First-principles data

Within DFT-HSE06, SrNiGe (P4/nmm) is found to have a D(E) averaged from about 0.2 eV below to about 0.2 eV above E_F of 0.625 states/eV per atom. Within DFT-r2SCAN, La2NiZn (Amm2) is found to have a D(E) averaged from about 0.2 eV below to about 0.2 eV above E_F of 0.893 states/eV per atom and a Fermi-surface average of v_F of 2.475 10⁵ m/s. Mg2Pd2Al (Immm) (+1% uniaxial strain along [001]) was studied in DFT-r2SCAN, where its D(E) averaged from about 0.2 eV below to about 0.2 eV above E_F equals 0.363 states/eV per atom, its elastic strain energy equals 0.382 meV/atom and its tension-positive uniaxial stress equals 0.791 GPa. SiC (carborundum) (P-4m2) was studied in optPBE-vdW, where its D(E) averaged from about 0.2 eV below to about 0.2 eV above E_F equals 0.265 states/eV per atom. Within DFT (LDA), TiAg5 (P4/mmm) (in the unit cell of ZrAg5) is found to have a D(E) averaged from about 0.2 eV below to about 0.2 eV above E_F of 0.758 states/eV per atom and a maximum atom-resolved spin moment of 0.000 μ_B. LaBiRuAlO6 (R3) (6 GPa) was studied in BEEF-vdW, where its D(E) averaged from about 0.2 eV below to about 0.2 eV above E_F equals 0.451 states/eV per atom, its spin polarization near E_F equals -94.87 % and its maximum atom-resolved spin moment equals 0.730 μ_B. Within AM05, ZrPt2Cu (I4/mmm) is found to have a D(E) averaged from about 0.2 eV below to about 0.2 eV above E_F of 0.392 states/eV per atom and a Fermi-surface average of v_F of 5.432 10⁵ m/s. La4SiSeS2 (P2/m) was studied in DFT-r2SCAN, where its D(E) averaged from about 0.2 eV below to about 0.2 eV above E_F equals 0.402 states/eV per atom. Within DFT-HSE06, TaW3Mo4 (Pmm2) is found to have a D(E) averaged from about 0.2 eV below to about 0.2 eV above E_F of 0.386 states/eV per atom. Within DFT-HSE06, MnIn (P6/mmm) (uniaxial [11-20] strain of +2%) is found to have a D(E) averaged from about 0.2 eV below to about 0.2 eV above E_F of 0.434 states/eV per atom, a spin polarization near E_F of -24.97 %, a maximum atom-resolved spin moment of 4.306 μ_B, an elastic strain energy of 2.039 meV/atom and a tension-positive uniaxial stress of 1.252 GPa. Within DFT-PBEsol, bcc elemental lithium (uniaxial [001] strain of +1.2%) is found to have a D(E) averaged from about 0.2 eV below to about 0.2 eV above E_F of 0.481 states/eV per atom, a Fermi-surface average of v_F of 8.361 10⁵ m/s, a Drude plasma energy ħω_p averaged over directions of 6.722 eV, a ħω_p,ab of 6.728 eV, an intraband plasma energy for polarisation parallel to the c axis of 6.711 eV and an orientation-averaged ρλ product of 9.402 10⁻¹⁶ Ω m². When unstrained Li (Im-3m) is measured, the plasma energy is 6.4 eV (Drude fit to optical data) and the plasma energy is 6.4 eV (by fitting optical data). Zr2NiSi2 (P4/mbm) was studied in WC, where its D(E) averaged from about 0.2 eV below to about 0.2 eV above E_F equals 0.472 states/eV per atom. Within LAK, CoNi2Ge3 (P4/mmm) is found to have a D(E) averaged from about 0.2 eV below to about 0.2 eV above E_F of 0.328 states/eV per atom, a spin polarization near E_F of 13.82 % and a maximum atom-resolved spin moment of 1.212 μ_B. Within r2SCAN+D3(BJ)-ATM+SOC, Cu3AlS4 (I-42m) is found to have a D(E) averaged from about 0.2 eV below to about 0.2 eV above E_F of 0.687 states/eV per atom. Within AM05, TaV2W3C3 (P3m1) (in the unit cell of TaNb2W3C3) is found to have a D(E) averaged from about 0.2 eV below to about 0.2 eV above E_F of 0.446 states/eV per atom. Within OFR2, AgCu4Al3 (P3m1) is found to have a D(E) averaged from about 0.2 eV below to about 0.2 eV above E_F of 0.303 states/eV per atom. YAgNiB2C (I-4m2) was studied in DFT-r2SCAN, where its D(E) averaged from about 0.2 eV below to about 0.2 eV above E_F equals 0.447 states/eV per atom, its Drude plasma energy ħω_p averaged over directions equals 4.627 eV, its ħω_p,ab equals 4.812 eV, its intraband plasma energy for polarisation parallel to the c axis equals 4.233 eV, its orientation-averaged ρλ product equals 11.96 10⁻¹⁶ Ω m² and its ρ_0λ within the basal plane equals 10.53 10⁻¹⁶ Ω m². Nb4Mo3Pt (Pmmm) (biaxial ε_∥ = +1.5%, (001) plane) was studied in DFT-HSE06, where its D(E) averaged from about 0.2 eV below to about 0.2 eV above E_F equals 0.471 states/eV per atom, its elastic strain energy equals 8.010 meV/atom and its average in-plane stress (tensile positive) equals 5.178 GPa. Within rev-vdW-DF2, SiGe (Iba2) is found to have a D(E) averaged from about 0.2 eV below to about 0.2 eV above E_F of 0.162 states/eV per atom. Within DFT-r2SCAN, TiNbVW (F-43m) (at 3 GPa) is found to have a D(E) averaged from about 0.2 eV below to about 0.2 eV above E_F of 1.580 states/eV per atom and a Fermi-surface average of v_F of 3.927 10⁵ m/s. TiV5 (C2/m) was studied in DFT-HSE06 (remark: doubtful: it relaxed to a cell whose proportions differ from the given one's by over 8%), where its D(E) averaged from about 0.2 eV below to about 0.2 eV above E_F equals 1.018 states/eV per atom. Within DFT-HSE06, Hf2CuAs4 (P-4m2) is found to have a D(E) averaged from about 0.2 eV below to about 0.2 eV above E_F of 0.143 states/eV per atom. Within DFT-HSE06, ordered Si1.5Ge0.5C (I-4m2) (biaxial ε_∥ = +1.5%, (100) plane) is found to have a D(E) averaged from about 0.2 eV below to about 0.2 eV above E_F of 0.109 states/eV per atom, an elastic strain energy of 1.900 meV/atom and an average in-plane stress (tensile positive) of 3.007 GPa. Within DFT-r2SCAN, Cu2ZrP2 (P-3m1) (in the unit cell of Cu2ZrAs2) is found to have a D(E) averaged from about 0.2 eV below to about 0.2 eV above E_F of 0.128 states/eV per atom.